crystal, space group, system, theory, computed energy band gap [eV], experiment
γ-MgH2, Pbcn, -, GW (G0W0 from r2SCAN), 6.23, -
alpha-PbSnF4, P4/nmm, -, DD-r2SCANH with spin-orbit coupling, 5.20, "PbSnF4 (fluorite, Fm-3m): band gap 3.5 eV (quenched to room temperature)"
cubic ScF3, -, -, HSE06, 8.82, -
orthorhombic Sc2SeSI2, Pmm2, -, HSE06, 2.11, -
orthorhombic K2SiP2, Ibam, -, DD-r2SCANH, 2.56, -
beta-NaS, P63/mmc, -, r2SCAN+rVV10, 1.58, -
tetragonal TlGaS2, I-4m2, -, HSE06, 1.96, "TlGaS2 (monoclinic layered, C2/c): band gap 2.46 eV (300 K)"
monoclinic ordered Cs0.75Rb0.25O, C2, start: r²SCAN, GW (G0W0 from r2SCAN), 4.21, -
monoclinic Ca3Y5Cu2Zn2, Pm, -, r2SCAN, 0.00, -
monoclinic Cs2GeSe4, C2/m, -, HSE06, 2.58, -
tetragonal ordered PdHg0.5Cd0.5, I4/mmm, -, r2SCAN, 0.00, -
monoclinic Cs8Hf4AsF21, C2/m, -, r2SCAN, 2.35, -
BaSi3, P21/m, -, r2SCAN+rVV10, 0.00, -
K2AgInP2, Ibam, -, HSE06, 2.03, -
tetragonal K2SrZrF8, I4/mmm, -, r2SCAN, 6.26, -
CuTaO2F2, Cmcm, -, r2SCAN, 1.07, -